Calculated properties

Calculations on MoHfN (P3m1, #156) with PET-OMAD-S (machine-learned potential) yield a volume of 13.4 Å³ per atom.
Calculations on zinc blende gallium monoarsenide (F-43m, #216) (pressure: 2 GPa) with PBE yield a volume of 23.2 Å³ per atom. Experimentally, GaAs (F-43m) at ambient pressure has a volume of 22.59 Å³/atom (diffraction).
With PET-OMAD-S (machine-learned potential), we obtain for body-centered cubic elemental barium (pressure: 1.5 GPa) a volume of 50.0 Å³ per atom. In experiments on Ba (Im-3m) at ambient pressure, the volume is 63.44 Å³/atom (300 K, diffraction).
Calculations on L12 AlZr$_3$ with EAM (force field) yield a volume of 22.4 Å³ per atom. As measured, it has a volume of 21.18 Å³/atom (diffraction).
With rigid-ion Morse (force field), we obtain for Li2O (Fm-3m) (at 10 GPa) a volume of 7.7 Å³ per atom. Measurements on Li2O (Fm-3m) at ambient pressure find a volume of 8.23 Å³/atom (diffraction).
With LDA, we obtain for Sc$_4$As$_3$P (Pm-3m, #221) a volume of 18.8 Å³ per atom.
Calculations on AlB2-type LuB2 (P6/mmm) with PBEsol yield a volume of 10.9 Å³ per atom. Experimentally, it has a volume of 11.26 Å³/atom (diffraction).
Calculations on Nb$_2$VCN$_2$ (P-6m2, #187) with PBEsol yield a volume of 10.1 Å³ per atom.
With PET-OMat-S (machine-learned potential), we obtain for theta-TaN (P-6m2) (+1.5% uniaxial strain along [1-100]) a volume of 11.1 Å³ per atom. Measurements on unstrained TaN (P-6m2) find a volume of 10.78 Å³/atom (diffraction).
Calculations on PtAl (R-3m) with PBEsol yield a volume of 14.7 Å³ per atom.
With LDA, we obtain for Pt (Fm-3m) a volume of 14.7 Å³ per atom. When it is measured, the volume is 15.09 Å³/atom (diffraction).
With revPBE+D3(BJ), we obtain for B$_2$AlNP$_2$ (Imm2, #44) a volume of 11.1 Å³ per atom.
With LDA, we obtain for half-Heusler AlLiSi (pressure: 7.5 GPa) a volume of 15.1 Å³ per atom. In the lab, AlLiSi (F-43m) at ambient pressure shows a volume of 17.38 Å³/atom (diffraction).
With PBE+D3(BJ), we obtain for antifluorite sodium monosulfide (Fm-3m, #225) a volume of 22.2 Å³ per atom. As measured, Na2S (Fm-3m) has a volume of 23.39 Å³/atom (diffraction).
Calculations on zinc blende gallium monophosphide ((001) biaxial strain, ε = -0.75%) with rSCAN yield a volume of 20.4 Å³ per atom. Experiment gives unstrained GaP (F-43m) a volume of 20.24 Å³/atom (diffraction).
Calculations on digold sulfide (Pn-3m, #224) with PW91 yield a volume of 25.6 Å³ per atom. As measured, Au2S (Pn-3m) has a volume of 21.09 Å³/atom (diffraction).
Calculations on fcc copper with PBE yield a volume of 11.9 Å³ per atom. Experiment gives it a volume of 11.83 Å³/atom (diffraction).
Calculations on beta-carborundum ((001) biaxial strain, ε = -1.2%) with MEAM (force field) yield a volume of 10.2 Å³ per atom. Experiment gives unstrained SiC (F-43m) a volume of 10.35 Å³/atom (diffraction).
With GFN1-xTB (tight binding), we obtain for SnSi$_3$ (P-4m2, #115) (uniaxial [100] strain of -2.4%) a volume of 23.9 Å³ per atom.
Calculations on MoVN$_2$ (P-6m2, #187) with PBE yield a volume of 9.4 Å³ per atom.
With r²SCAN, we obtain for Hf$_2$Ge (I4/mcm, #140) ((001) biaxial strain, ε = -2.4%) a volume of 18.5 Å³ per atom.
With PET-OMat-S (machine-learned potential), we obtain for VWGeSi$_3$ (P4mm, #99) a volume of 13.7 Å³ per atom.
With CHGNet 0.3.0 (machine-learned potential), we obtain for AlB2-type scandium diboride ((10-10) biaxial strain, ε = -1.6%) a volume of 9.9 Å³ per atom. In experiments on unstrained ScB2 (P6/mmm), the volume is 10.08 Å³/atom (diffraction).
Calculations on MgZn3Se4 (Cm) with PBE yield a volume of 24.4 Å³ per atom.
With r2SCAN+rVV10, we obtain for rhombohedral sodium azide ((0001) biaxial strain, ε = +1.6%) a volume of 14.2 Å³ per atom.
With r²SCAN, we obtain for GeSiO4 (Cmmm) a volume of 8.5 Å³ per atom.
With PBEsol, we obtain for AlB2-type zirconium boride ((11-20) biaxial strain, ε = -2.4%) a volume of 9.7 Å³ per atom. In experiments on unstrained ZrB2 (P6/mmm), the volume is 10.18 Å³/atom (diffraction).
Calculations on CdMg$_3$ (P6$_3$/mmc, #194) with PBEsol yield a volume of 21.1 Å³ per atom.
With PET-MAD-S 1.6 (machine-learned potential), we obtain for β-Sn (I41/amd) (at 1.5 GPa) a volume of 26.8 Å³ per atom. Experimentally, Sn (I41/amd) at ambient pressure has a volume of 27.05 Å³/atom (diffraction).
With PBEsol, we obtain for rock salt scandium(III) nitride (Fm-3m, #225) (uniaxial [001] strain of +1%) a volume of 11.2 Å³ per atom. Experiment gives unstrained ScN (Fm-3m) a volume of 11.46 Å³/atom (diffraction).
Calculations on CrB-type niobium monoboride with SevenNet-0 (machine-learned potential) yield a volume of 11.6 Å³ per atom. As measured, it has a volume of 11.39 Å³/atom (diffraction).
Calculations on indium metal (R-3m, #166) with PBEsol yield a volume of 32.1 Å³ per atom. Experiment gives In (I4/mmm) a volume of 26.14 Å³/atom (diffraction).